Task: estimate the revPBE result for AlTi6SiC4 in P-6m2, hexagonal.
Answer: V/N 12.6 Å^3/atom

Task: estimate the PBEsol result for SnAuHo in F-43m, cubic ((001) in-plane biaxial strain of +1%).
Answer: V/N 25.0 Å^3/atom
In experiments on unstrained SnAuHo (F-43m), the volume is 24.22 Å³/atom (diffraction).